When C6 Si5 Sn1 [P3m1] is calculated with PET-MAD-S 1.6 (machine-learned potential), the B0 is 196 GPa.

We ran LDA on Pb3CdS4 [R-3m] (+3% biaxial strain in the (0001) plane) (remark: doubtful: the gap is so narrow that the bands may be inverted) and found that its hole conductivity effective mass (directional harmonic mean) is 0.210 mₑ.

We ran PET-OMAD-S (machine-learned potential) on TiNbN2 [P4/mmm] (+0.5% uniaxial strain along [001]) and found that its volume per atom is 10.0 A^3/atom.

When Si3 Ti1 V4 [I4/mcm] (biaxially strained by +2.4% in the (001) plane) is calculated with r²SCAN, the unit cell dimension a is 9.736 Å, the lattice constant c is 4.622 Å, the calculated density is 5.093 g/cm^3, the mean nearest-neighbor separation is 2.475 Å, the shortest Si–neighbor distance in the first coordination shell is 2.311 Å and the distance from Si to its farthest first-shell neighbor is 2.728 Å.

When Cs2 Hg1 S1 [Fm3̄m] is calculated with PBEsol, the B0 is 18 GPa.

We ran MACE-MPA-0 (machine-learned potential) on ZrGeO₄ (zirconium germanate) [C2/m] and found that its wavenumber of the lowest-lying optical phonon at the Brillouin zone centre (negative if imaginary) is 81.40 cm⁻¹.

We ran PBEsol on ordered Hf₀.₅Ti₀.₅C [P4/mmm] (remark: without LO-TO splitting) and found that its highest optical phonon frequency at Γ is 653 cm⁻¹.

When Ge2 Hf1 O8 Zr1 [I4̄] (biaxially strained by -0.8% in the (001) plane) is calculated with PBE (remark: doubtful), the hole conductivity effective mass (directional harmonic mean) is 1.480 mₑ.

When ordered Sc₀.₅Al₀.₅N [P4/mmm] is calculated with PBEsol, the B0 is 227 GPa.

When NbP (niobium phosphide) [P6̄m2] (biaxially strained by -1.5% in the (0001) plane) is calculated with PBEsol, the unit cell dimension a is 3.242 Å, the lattice constant c is 3.358 Å, the calculated density is 6.731 g/cm^3, the mean nearest-neighbor separation is 2.514 Å, the shortest P–neighbor distance in the first coordination shell is 2.514 Å and the distance from P to its farthest first-shell neighbor is 2.514 Å. When unstrained NbP (tetragonal, I41md) is measured, the density is 6.54 g/cm³ (theoretical density).

We ran MACE-MPA-0 (machine-learned potential) on ScCrH2 [Pmmm] and found that its volume per atom is 10.5 A^3/atom.

When La2LuAlO6 [C2/m] is calculated with LDA, the electron band mass is 1.06 mₑ.

We ran MACE-MPA-0 (machine-learned potential) on Cu1 Ti1 [R3̄m] and found that its ΔEf is 0.09 eV/atom. In experiments on Cu1 Ti1 (P4/nmm), the formation enthalpy is -22.2 kJ/mol (powder, calorimetry).

When PtAgCu2 [P2/m] is calculated with EAM (force field), the volume per atom is 13.6 A^3/atom.

When CdZn2Te3 [P3m1] is calculated with HSE06@PBE, the calculated direct band gap is 1.836 eV.

When Be1 Cd3 O4 [I4̄2m] (with the lattice vectors of BeZn₃O₄) is calculated with AM05, the calculated bandgap is 0.31 eV.

When Li1 Na1 Nb1 O6 Ta1 [R3] is calculated with LDA, the hole conductivity effective mass (directional harmonic mean) is 2.250 mₑ, the modulus of rigidity (Hill average) is 75.76 GPa, the VRH Young's modulus is 188.6 GPa, the elastic stiffness coefficient c11 is 224.0 GPa and the elastic stiffness coefficient c12 is 57.04 GPa.

When Al1 Ga1 O6 Sc2 [P6̄m2] is calculated with rVV10, the electron band mass is 0.56 mₑ.

We ran LDA on Ge3As4 [P-43m] and found that its B0 is 56 GPa.

When Nb3 Se4 [P6₃/m] (with the lattice vectors of Nb₃Te₄) is calculated with r²SCAN, the B0 is 12 GPa.

When ordered Ge₀.₁₂₅Si₀.₈₇₅C [P3m1] (ε = +1.5% along [0001], all other strain components zero) is calculated with GFN1-xTB (tight binding), the electron band mass is 0.60 mₑ.

We ran MACE-MPA-0+D3(BJ) (machine-learned potential) on As5 B6 N1 [P31m] (remark: without LO-TO splitting) and found that its highest optical phonon frequency at Γ is 619 cm⁻¹.

When Hf2NbN3 [I4/mmm] (-1.2% uniaxial strain along [001]) is calculated with MACE-MPA-0 (machine-learned potential), the energy relative to the unstrained structure is 2.382 meV/atom and the tension-positive uniaxial stress is -5.640 GPa.

When Pb3GeSn2 [Cm] is calculated with MACE-MPA-0 (machine-learned potential), the ΔEf is 0.18 eV/atom.